First-principles data

According to PET-OMat-S (machine-learned potential), V₃Si in No. 194 has a volume of 13.2 Å³/atom. Measurements on V3Si (Pm-3n) find a volume of 13.15 Å³/atom (diffraction). According to HSE06@PBE, TlAlF₄ in No. 123 (+1.5% uniaxial strain along [001]) has a calculated bandgap energy of 5.42 eV. At the DFT-PBEsol level, HfTaC₂ in No. 166 shows a lattice constant a of 3.190 Å, a unit cell dimension c of 15.68 Å, a D_calc of 13.82 g/cm³ and a mean distance to the closest neighbouring atom of 2.244 Å. When Ta0.5Hf0.5C (alloy, rock salt, Fm-3m) is measured, the density is 13.6 g/cm³ (X-ray diffraction). According to hybrid DFT (HSE06), MgHgZnS₃ in No. 156 (-0.8% biaxial strain in the (0001) plane) has a calculated direct gap Eg,dir of 1.984 eV.